DFT results

Task: estimate the PBE result for the ScInAlN3 (11-20) surface [P3m1] (9.4 Å film).
Answer: electron affinity (EA) 4.1 eV

Q: What does AM05 give for Ag3Cu3Sn2 [Pm]?
A: The electronic DOS in a window of about ±0.4 eV centered on the Fermi energy is 0.242 states/eV per atom.

Q: What does PBEsol give for the point defect Mn_Ti in alpha2-Ti3Al (1 in 18)?
A: The cell length a is 5.658 angstrom, the c is 4.577 angstrom, the mean distance between the dopant and its 12 nearest neighbours is 2.788 angstrom and the ΔV_atom/V_atom is -1.542 %.

Q: What does revTPSS give for TiTaAl4 [Amm2]?
A: The electronic DOS in a window of about ±0.4 eV centered on the Fermi energy is 0.432 states/eV per atom.

Task: estimate the HSE06@PBE result for an ultrathin sheet of beta-GaSe (3 layers).
Answer: calculated energy band gap 2.1 eV
Experimentally, GaSe (P63/mmc) has a band gap of 3.5 eV (film, doped, 1 layer, 77 K, scanning tunnelling spectroscopy).

Task: estimate the LDA result for the point defect As_Ge (site 3 of 9) in SiGe3 [P3m1] (1 in 36).
Answer: calculated energy of the lowest unoccupied state relative to the highest occupied state 0.000 eV

Task: estimate the vdW-DF-C09 result for an ultrathin sheet of NbWTe4 [Cm] (1 layer).
Answer: electronic DOS in a window of about ±0.2 eV centered on the Fermi energy 0.675 states/eV per atom

Q: What does LDA give for PdNiGe2 [Pmn21]?
A: The electronic DOS in a window of about ±0.2 eV centered on the Fermi energy is 0.308 states/eV per atom.

Q: What does revPBE give for the Ni2GeSi (010) surface [Pmc21] (11.5 Å film) (remark: doubtful: it includes the strain energy of another functional's geometry)?
A: The surface energy is 1.9 J/m^2.

Task: estimate the PBEsol result for the (100) surface of Cu2Sb [P4/nmm] (10.1 Å film).
Answer: electronic DOS in a window of about ±0.2 eV centered on the Fermi energy 0.306 states/eV per atom

Q: What does PBE+D3(BJ) give for the point defect S_W^0 (site 2 of 4) in W4S5Te3 [Pm] (24-atom cell) (remark: doubtful)?
A: The total spin magnetic moment of the cell is 0.102 μB and the largest local spin magnetic moment μ_spin is 0.031 μB.

Task: estimate the PBEsol result for the MgHg2 (100) surface [I4/mmm] (7.8 Å film) (remark: doubtful: it includes the strain energy of another functional's geometry).
Answer: surface energy 0.7 J/m^2

Q: What does r2SCAN give for the Mn3Si (110) surface [Fm-3m] (6.0 Å film)?
A: The electronic DOS in a window of about ±0.2 eV centered on the Fermi energy is 0.896 states/eV per atom, the spin polarisation in the vicinity of the Fermi level is -7.91 % and the largest local spin magnetic moment μ_spin is 3.080 μB.

Task: estimate the PBE result for AuGa [Pnma].
Answer: cell length a 6.181 angstrom, length of lattice vector b 3.715 angstrom, c 6.455 angstrom, calculated density 11.95 g/cc, average nearest-neighbor distance ⟨d_NN⟩ 2.649 angstrom and minimum distance between any two atoms 2.649 angstrom
As measured, it has a = 6.267, b = 3.421, c = 6.397 Å (diffraction, on the paper's own axes).

Task: estimate the PBEsol result for the TaWN2 (11-20) surface [P3m1] (7.5 Å film).
Answer: workfunction 3.9 eV

Q: What does LDA give for HfZr3O8 [Amm2]?
A: The calculated largest energy gap near the Fermi level is 4.034 eV and the calculated energy of the lowest unoccupied state relative to the highest occupied state is 4.034 eV.

Q: What does PET-MAD-S 1.6 (machine-learned potential) give for the point defect V_W^0 in TaW2N3 [P-6m2] (24-atom cell, from the pure elements)?
A: The E_f is -2.6 eV.

Task: estimate the r2SCAN+SOC result for the InGaPSb (11-20) surface [R3m] (4.3 Å film) (remark: doubtful: it includes the strain energy of another functional's geometry).
Answer: surface energy 0.3 J/m^2

Task: estimate the PBEsol result for CsAgCl2 [P4/nmm].
Answer: formation enthalpy -1.3 eV/atom

Q: What does PBE give for the Zr2CSn MAX phase (11-20) surface [P63/mmc] (6.8 Å film)?
A: The average nearest-neighbor distance ⟨d_NN⟩ is 2.402 angstrom, the film thickness t from the outermost nuclear positions is 4.994 angstrom and the minimum distance between any two atoms is 2.154 angstrom.

Q: What does PBE give for TaIn3 [Fm-3m]?
A: The electronic DOS in a window of about ±0.4 eV centered on the Fermi energy is 1.214 states/eV per atom, the highest Γ-point phonon frequency of the simulation cell is 109.2 cm-1, the orientationally averaged unscreened plasma frequency is 4.833 eV and the orientation-averaged ρλ product is 7.894 10⁻¹⁶ Ω m².

Task: estimate the LAK result for KBiS2 [R-3m].
Answer: calculated E_g (direct) 2.406 eV
Experimentally, KBiS2 (alloy, Fm-3m) has a band gap of 1.23 eV (diffuse reflectance).

Q: What does PBEsol give for Hf substituting for Ti (8-fold site) in Ti5Ge3 [P63/mcm] (1 in 20)?
A: The cell length a is 7.521 angstrom, the c is 5.183 angstrom, the mean distance between the dopant and its 8 nearest neighbours is 2.692 angstrom and the ΔV_atom/V_atom is 1.292 %.

Task: estimate the LDA result for the Si5C (100) surface [I-4m2] (7.1 Å film, hydrogen-capped).
Answer: IP 4.2 eV

Q: What does vdW-DF-C09 give for an ultrathin sheet of NbSe2 [P63/mmc] (2 layers)?
A: The workfunction is 5.7 eV.
In experiments on NbSe2 (P63/mmc), the work function is 5.9 eV.

Task: estimate the PBEsol result for a neutral Ti vacancy in BaTiO3 [Pm] (30-atom cell, from the pure elements).
Answer: E_f 14.6 eV

Q: What does r2SCAN give for CsRbBr2 [P4/mmm]?
A: The single-crystal elastic constant C44 is 7.26 GPa, the isotropic Poisson ratio (VRH) is 0.258, the longitudinal wave speed c_L in a polycrystal is 2.627 km/s, the transverse elastic wave velocity in the polycrystal is 1.500 km/s and the Θ_D (elastic) is 147.9 K.

Q: What does RPBE give for the Ge5Si (11-20) surface [P3m1] (6.1 Å film, hydrogen-capped)?
A: The electron affinity (EA) is 3.3 eV.

Q: What does LDA give for the (010) surface of CdZn2SSe2 [Cm] (6.1 Å film)?
A: The IP is 6.0 eV.

Q: What does r2SCAN give for TiAlO3 [R-3]?
A: The electronic DOS in a window of about ±0.4 eV centered on the Fermi energy is 0.301 states/eV per atom, the spin polarisation in the vicinity of the Fermi level is 99.23 % and the largest local spin magnetic moment μ_spin is 0.673 μB.

Task: estimate the PBE+D3(BJ) result for ZrVS4 [P2/m].
Answer: volume 19 Å3/atom

Q: What does HSE06@PBE give for beta-Ga2O3 [C2/m]?
A: The calculated energy band gap is 4.0 eV.
When Ga2O3 (C2/m) is measured, the band gap is 4.56 eV (monoclinic beta, ceramic, UV-vis absorption).